Calculated properties

[GGA-PBEsol] PtMn3N (R-3m), (10-10) biaxial strain, ε = +1%: lattice parameter along the a axis = 5.365 Å, length of lattice vector c = 6.620 Å, calculated density = 11.18 g/cm³, mean nearest-neighbor separation = 2.060 Å, minimum distance from Pt to its nearest neighbors = 2.683 Å, largest Pt–ligand distance in the first coordination shell = 2.723 Å
[GGA-PBE] MoWGeSi3 (P4mm): lattice parameter along the a axis = 3.254 Å, length of lattice vector c = 15.97 Å, calculated density = 8.580 g/cm³, mean nearest-neighbor separation = 2.620 Å, minimum distance from Si to its nearest neighbors = 2.587 Å, largest Si–ligand distance in the first coordination shell = 2.777 Å
[GGA-PBEsol] FeCo (Pm-3m): lattice parameter along the a axis = 2.797 Å, calculated density = 8.710 g/cm³, mean nearest-neighbor separation = 2.422 Å [measured: a = 2.857 Å (diffraction), density = 8.2 g/cm³ (wairauite)]
[GGA-PBEsol] Si2CGe (P3m1), +2.25% [1-100] uniaxial strain: lattice parameter along the a axis = 3.431 Å, length of lattice vector c = 17.93 Å, calculated density = 3.890 g/cm³, mean nearest-neighbor separation = 2.051 Å, minimum distance from Si to its nearest neighbors = 1.892 Å, largest Si–ligand distance in the first coordination shell = 2.344 Å
[GGA-PBEsol] RuPd2NiSi4 (Pm), -1.2% uniaxial strain along [100]: lattice parameter along the a axis = 5.531 Å, lattice parameter b = 3.151 Å, length of lattice vector c = 6.184 Å, calculated density = 7.472 g/cm³, mean nearest-neighbor separation = 2.368 Å, minimum distance from Ni to its nearest neighbors = 2.324 Å
[LDA] Cd3PbSe4 (Cm), (100) biaxial strain, ε = +1.2%: lattice parameter along the a axis = 15.04 Å, lattice parameter b = 4.389 Å, length of lattice vector c = 7.063 Å, calculated density = 6.425 g/cm³, mean nearest-neighbor separation = 2.642 Å, minimum distance from Cd to its nearest neighbors = 2.577 Å
[GGA-PBEsol] HgCdSTe (P3m1): lattice parameter along the a axis = 4.373 Å, length of lattice vector c = 7.172 Å, calculated density = 6.609 g/cm³, mean nearest-neighbor separation = 2.605 Å, minimum distance from Cd to its nearest neighbors = 2.516 Å, largest Cd–ligand distance in the first coordination shell = 2.762 Å
[PBE+U] V3Li4SbO8 (C2/m): lattice parameter along the a axis = 10.53 Å, lattice parameter b = 6.221 Å, length of lattice vector c = 6.074 Å, β angle of the conventional unit cell = 123.9 degrees
[r²SCAN] Ta2NbC3 (P-62m), pressure: 10 GPa: lattice parameter along the a axis = 5.224 Å, length of lattice vector c = 2.843 Å, calculated density = 12.13 g/cm³, mean nearest-neighbor separation = 2.246 Å, ⟨d_NN⟩ (Ta site, 6-fold coordination) = 2.244 Å
[r²SCAN] LaSb2As3 (P-6m2): lattice parameter along the a axis = 4.140 Å, length of lattice vector c = 10.69 Å, calculated density = 6.351 g/cm³, mean nearest-neighbor separation = 2.946 Å, minimum distance from As to its nearest neighbors = 2.908 Å, largest As–ligand distance in the first coordination shell = 3.075 Å
[PBE+U] RhVBa3O6 (C2/c): lattice parameter along the a axis = 9.573 Å, lattice parameter b = 10.14 Å, length of lattice vector c = 7.000 Å, β angle of the conventional unit cell = 94.70 degrees
[PBE+D3(BJ)] MoSTe (P6_3mc): lattice parameter along the a axis = 3.313 Å, length of lattice vector c = 12.73 Å, calculated density = 7.014 g/cm³, mean nearest-neighbor separation = 2.513 Å
[GGA-PBEsol] GaAl3N4 (P-43m): lattice parameter along the a axis = 4.407 Å, calculated density = 4.011 g/cm³, mean nearest-neighbor separation = 1.902 Å, minimum distance from Al to its nearest neighbors = 1.895 Å, largest Al–ligand distance in the first coordination shell = 1.895 Å
[r²SCAN] Mo2TiHfSi8 (Pm), (100) biaxial strain, ε = +1.6%: lattice parameter along the a axis = 7.000 Å, lattice parameter b = 3.585 Å, length of lattice vector c = 7.398 Å, calculated density = 5.932 g/cm³, mean nearest-neighbor separation = 2.502 Å, minimum distance from Ti to its nearest neighbors = 2.593 Å
[GGA-PBEsol] NbLiNCl (P-6m2), pressure: 12 GPa: lattice parameter along the a axis = 2.964 Å, length of lattice vector c = 12.16 Å, calculated density = 5.362 g/cm³, mean nearest-neighbor separation = 2.236 Å, minimum distance from Nb to its nearest neighbors = 2.132 Å, largest Nb–ligand distance in the first coordination shell = 2.524 Å
[GGA-PBE] Ni4Cu3Al11 (Amm2): lattice parameter along the a axis = 7.390 Å, lattice parameter b = 8.479 Å, length of lattice vector c = 8.216 Å
[PBE+U] Co2Cs4O5 (C2/c): lattice parameter along the a axis = 7.388 Å, lattice parameter b = 18.21 Å, length of lattice vector c = 7.898 Å, β angle of the conventional unit cell = 107.2 degrees
[GGA-PBEsol] Ni5Al3 (Cmmm): lattice parameter along the a axis = 6.581 Å, lattice parameter b = 7.389 Å, length of lattice vector c = 3.722 Å, calculated density = 6.870 g/cm³, mean nearest-neighbor separation = 2.427 Å, minimum distance from Ni to its nearest neighbors = 2.374 Å [measured: density = 6.7 g/cm³]
[GGA-PBE] Fe3GeS4O (P-6m2): lattice parameter along the a axis = 7.038 Å, length of lattice vector c = 3.575 Å, calculated density = 4.162 g/cm³, mean nearest-neighbor separation = 2.223 Å, minimum distance from S to its nearest neighbors = 2.298 Å, largest S–ligand distance in the first coordination shell = 2.484 Å
[r²SCAN] MoTiN2 (P3m1): lattice parameter along the a axis = 3.084 Å, length of lattice vector c = 5.786 Å, calculated density = 5.988 g/cm³, mean nearest-neighbor separation = 1.943 Å
[r²SCAN] NbTa3CN3 (Cm), pressure: 6 GPa: lattice parameter along the a axis = 13.13 Å, lattice parameter b = 3.167 Å, length of lattice vector c = 5.469 Å, calculated density = 11.06 g/cm³, mean nearest-neighbor separation = 1.997 Å, minimum distance from N to its nearest neighbors = 1.978 Å
[GGA-PBE] cubic TiPbO3, pressure: 6 GPa: lattice parameter along the a axis = 3.926 Å, calculated density = 8.316 g/cm³, mean nearest-neighbor separation = 2.126 Å, minimum distance from Ti to its nearest neighbors = 1.963 Å, largest Ti–ligand distance in the first coordination shell = 1.963 Å, volume change = -3.189 % [measured: TiPbO3 (cubic, Pm-3m) at ambient pressure: a = 3.97 Å; TiPbO3 (perovskite, P4mm) at ambient pressure: density = 8.014 g/cm³ (from unit-cell volume)]
[GGA-PBEsol] trigonal Te, -0.8% [11-20] uniaxial strain: lattice parameter along the a axis = 4.294 Å, length of lattice vector c = 5.965 Å, calculated density = 6.708 g/cm³, mean nearest-neighbor separation = 2.904 Å, minimum distance from Te to its nearest neighbors = 2.903 Å, largest Te–ligand distance in the first coordination shell = 2.906 Å [measured: unstrained Te (hexagonal (trigonal symmetry), P3121): density = 6.24 g/cm³ (298 K); unstrained Te (hexagonal, P3121): a = 4.457, c = 5.927 Å]
[PBE+D3(BJ)] MoWS2Se2 (P-6m2), (0001) biaxial strain, ε = +2.4%: lattice parameter along the a axis = 3.291 Å, length of lattice vector c = 12.32 Å, calculated density = 7.214 g/cm³, mean nearest-neighbor separation = 2.485 Å, minimum distance from Se to its nearest neighbors = 2.536 Å, largest Se–ligand distance in the first coordination shell = 2.536 Å